PBE run on orthorhombic As₄Li₄SiSn (space group Amm2) finished: density of states N(E) averaged over approximately EF ± 0.2 eV = 0.273 states/eV per atom
WC run on cubic CCaNi₃ (space group Pm-3m) finished: density of states N(E) averaged over approximately EF ± 0.2 eV = 1.021 states/eV per atom, maximum local spin moment = 0.000 μ_B
LDA run on BaPd2As2 (space group C2/m), on the lattice of BaNi2As2 finished: density of states N(E) averaged over approximately EF ± 0.2 eV = 0.626 states/eV per atom
PBE run on cubic C₃GePb₄ (space group P-43m) finished: density of states N(E) averaged over approximately EF ± 0.2 eV = 0.194 states/eV per atom
LDA run on NbCoCu (space group Imma), -1.6% biaxial strain in the (001) plane finished: density of states N(E) averaged over approximately EF ± 0.2 eV = 1.267 states/eV per atom, maximum local spin moment = 0.000 μ_B
PW91 run on TiTa (space group P-6m2) finished: density of states N(E) averaged over approximately EF ± 0.2 eV = 1.537 states/eV per atom, ⟨vF⟩ = 3.054 10⁵ m/s
PBEsol run on hexagonal CrSe (space group P6₃/mmc) finished: density of states N(E) averaged over approximately EF ± 0.2 eV = 0.878 states/eV per atom, ⟨vF⟩ = 2.881 10⁵ m/s, maximum local spin moment = 2.619 μ_B [experiment: ordered moment 2.9 μB (powder, for Cr, in the basal plane, neutron diffraction)]
PBE run on hexagonal FeNi₂Pt (space group P-6m2) finished: density of states N(E) averaged over approximately EF ± 0.2 eV = 1.059 states/eV per atom, ⟨vF⟩ = 2.965 10⁵ m/s, spin polarisation near the Fermi level = -65.36 %, maximum local spin moment = 2.720 μ_B
LAK run on rhombohedral B₅Nb₂Ta₂W (space group R-3m), at the lattice parameters of Ta₂Nb₂WC₅ finished: density of states N(E) averaged over approximately EF ± 0.2 eV = 0.210 states/eV per atom
PBE run on TiW (space group Cmmm) finished: density of states N(E) averaged over approximately EF ± 0.2 eV = 1.402 states/eV per atom, ⟨vF⟩ = 3.964 10⁵ m/s, relative energy E_rel (reference: P4/mmm structure) = -160.0 meV per atom
r2SCAN run on cubic Co₄NbTi (space group F-43m), +1.5% biaxial strain parallel to (001) finished: density of states N(E) averaged over approximately EF ± 0.2 eV = 1.099 states/eV per atom, spin polarisation near the Fermi level = 27.37 %, maximum local spin moment = 1.544 μ_B
LDA+U run on tetragonal AlBiLa₂O₆ (space group P4/mmm) (remark: doubtful) finished: density of states N(E) averaged over approximately EF ± 0.2 eV = 0.340 states/eV per atom
AM05 run on fcc Al, pressurized to 16 GPa finished: density of states N(E) averaged over approximately EF ± 0.2 eV = 0.340 states/eV per atom, ⟨vF⟩ = 14.75 10⁵ m/s, Drude plasma energy ħω_p averaged over directions = 12.35 eV, direction-averaged ρλ = 5.219 10⁻¹⁶ Ω m² [experiment: Al (Fm-3m) at ambient pressure: plasma energy 12.5 eV (Drude fit to optical data), product of resistivity and mean free path 7.6 10⁻¹⁶ Ω m² (single crystal, by Fuchs' model, residual resistivity against thickness)]
PBE run on α-MnS (space group Fm-3m) (remark: not the ground state) finished: density of states N(E) averaged over approximately EF ± 0.2 eV = 0.526 states/eV per atom, ⟨vF⟩ = 5.456 10⁵ m/s, spin polarisation near the Fermi level = -5.47 %, maximum local spin moment = 4.078 μ_B [experiment: ordered moment 5 μB (α, for Mn, low temperature, neutron diffraction)]
r2SCAN run on hexagonal BiCrTi (space group P-62m) (remark: doubtful) finished: density of states N(E) averaged over approximately EF ± 0.2 eV = 0.452 states/eV per atom, spin polarisation near the Fermi level = 23.91 %, maximum local spin moment = 3.722 μ_B
r2SCAN run on NbN (space group Fm-3m) finished: density of states N(E) averaged over approximately EF ± 0.2 eV = 0.445 states/eV per atom, ⟨vF⟩ = 8.776 10⁵ m/s
PBEsol run on cubic perovskite CoO₃Sr (space group Pm-3m), +1% biaxial strain parallel to (111) finished: density of states N(E) averaged over approximately EF ± 0.2 eV = 0.669 states/eV per atom, spin polarisation near the Fermi level = -74.57 %, maximum local spin moment = 1.825 μ_B, strain energy = 2.177 meV per atom, mean biaxial stress (tension positive) = 3.368 GPa [experiment: unstrained CoO3Sr (cubic perovskite, Pm-3m): ordered moment 2.1 μB (polycrystal, for Co, electrochemical synthesis)]
LAK run on PtCu2 (space group Fm-3m) (remark: doubtful) finished: density of states N(E) averaged over approximately EF ± 0.2 eV = 0.394 states/eV per atom, ⟨vF⟩ = 3.255 10⁵ m/s
PW91 run on orthorhombic GeH₂SnV₂ (space group Pmm2) finished: density of states N(E) averaged over approximately EF ± 0.2 eV = 0.511 states/eV per atom
PBE+D3 run on AuIn (space group Cmmm) finished: density of states N(E) averaged over approximately EF ± 0.2 eV = 0.352 states/eV per atom, relative energy E_rel (reference: P4/mmm structure) = -9.99 meV per atom
revPBE run on TaPtSe4 (space group P2/m) finished: density of states N(E) averaged over approximately EF ± 0.2 eV = 0.517 states/eV per atom
LAK run on fcc Ir (space group Fm-3m) finished: density of states N(E) averaged over approximately EF ± 0.2 eV = 0.896 states/eV per atom, ⟨vF⟩ = 8.049 10⁵ m/s, shear modulus (VRH average) = 216.4 GPa, aggregate Young's modulus Y (VRH) = 530.8 GPa, elastic constant C11 = 559.5 GPa, elastic constant C12 = 204.9 GPa [experiment: shear modulus 210 GPa (fcc, 298 K, annealed), Young's modulus 530 GPa, C11 580 GPa (single crystal, 300 K), C12 242 GPa (single crystal, 300 K)]
RPBE run on rhombohedral C₃Hf₂NTi₂ (space group R-3m), +2% biaxial strain parallel to (0001) finished: density of states N(E) averaged over approximately EF ± 0.2 eV = 0.157 states/eV per atom, strain energy = 15.07 meV per atom, mean biaxial stress (tension positive) = 10.12 GPa
PBEsol run on monoclinic Ni₃PdSi₄ (space group Pm), [001] axis strained by +2.4%, remaining dimensions unchanged finished: density of states N(E) averaged over approximately EF ± 0.2 eV = 0.289 states/eV per atom, strain energy = 5.757 meV per atom, σ_uniaxial (tensile > 0) = 5.894 GPa
BLYP run on cubic Fe₄N (space group Pm-3m), at the lattice parameters of V₄N finished: density of states N(E) averaged over approximately EF ± 0.2 eV = 1.020 states/eV per atom, spin polarisation near the Fermi level = -73.22 %, maximum local spin moment = 2.951 μ_B [experiment: unstrained Fe4N (Pm-3m): ordered moment 2 μB (for Fe, face-centre site next to N, approximate)]
PW91 run on cubic NiW₃ (space group Pm-3m) finished: density of states N(E) averaged over approximately EF ± 0.2 eV = 0.767 states/eV per atom, ⟨vF⟩ = 5.500 10⁵ m/s
PBE run on tetragonal PdSn₄Y₂Zn (space group P4/mmm) finished: density of states N(E) averaged over approximately EF ± 0.2 eV = 0.424 states/eV per atom
PBE run on monoclinic K₂PbSiTe₄ (space group C2/m), +0.75% biaxial strain parallel to (001) finished: density of states N(E) averaged over approximately EF ± 0.2 eV = 0.532 states/eV per atom, strain energy = 0.524 meV per atom, mean biaxial stress (tension positive) = 0.322 GPa
WC run on orthorhombic Ca₂GaPb (space group Amm2) finished: density of states N(E) averaged over approximately EF ± 0.2 eV = 0.332 states/eV per atom, ⟨vF⟩ = 4.358 10⁵ m/s
WC run on tetragonal CuPtSc₂V₂ (space group P4/mmm) finished: density of states N(E) averaged over approximately EF ± 0.2 eV = 0.926 states/eV per atom
PBE run on B2 CoFe (space group Pm-3m), -1% biaxial strain in the (001) plane finished: density of states N(E) averaged over approximately EF ± 0.2 eV = 0.733 states/eV per atom, ⟨vF⟩ = 3.841 10⁵ m/s, spin polarisation near the Fermi level = -57.96 %, maximum local spin moment = 2.719 μ_B [experiment: unstrained Fe0.5Co0.5 (B2, Pm-3m): ordered moment 3 μB (for Fe, ordered alloy, approximate value, polarised neutron diffraction)]
WC run on trigonal N₄Ti₃W (space group P-3m1) finished: density of states N(E) averaged over approximately EF ± 0.2 eV = 0.404 states/eV per atom